Calculated properties

crystal	symmetry	system	method	result	lab value
orthorhombic Mg1 O4 Zn3	Pmm2	(001) biaxial strain, ε = -0.75%	SCAN	energy difference ΔE with respect to the unstrained lattice 0.418 meV atom⁻¹; half-trace of the in-plane stress tensor (compression negative) -0.631 GPa	-
tetragonal Br2 Cu1 O2 Sr2	I4/mmm	(100) biaxial strain, ε = +1.2%	PBE+D3(BJ)	cell length c 17.24 Å; crystallographic density D_x 5.162 g/cm³; mean NN distance 2.480 Å; min. Sr–1NN distance 2.603 Å; first-shell Sr bond distance (max.) 2.633 Å; strain along the (100) plane normal -0.716 %	unstrained Br2 Cu1 O2 Sr2 (I4/mmm): a = 3.991, c = 17.136 Å (single crystal, single-crystal X-ray diffraction)
monoclinic Ge6 Se1 Sn1 Te6	Cm	+4.5% strain along [100], no Poisson relaxation	HSE06@PBE	calculated lowest direct band-gap energy E_dir 0.744 eV	-
rhombohedral Hf1 O6 Sn1 Zn2	R3	+3% [0001]/[11-20] shear strain	PBE	mean NN distance 2.003 Å; min. Sn–1NN distance 2.064 Å; first-shell Sn bond distance (max.) 2.133 Å	-
rhombohedral As1 Ga1 In1 P1	R3m	-	AM05	volume per atom 24.6 Å3/atom	-
trigonal S3 Se1 Ta1 W1	P3m1	-	PBE+D3(BJ)	bulk modulus B_0 61 GPa	-
GeSi2O6	C2	+2% uniaxial strain along [001], other dimensions held	rigid-ion Morse (force field)	lowest q = 0 optical phonon frequency ν_opt (minus sign if imaginary) 134.9 cm^-1	-
CsLiPb2Cl6	P4/mmm	at 1.5 GPa	PBE	volume per atom 34.6 Å3/atom	-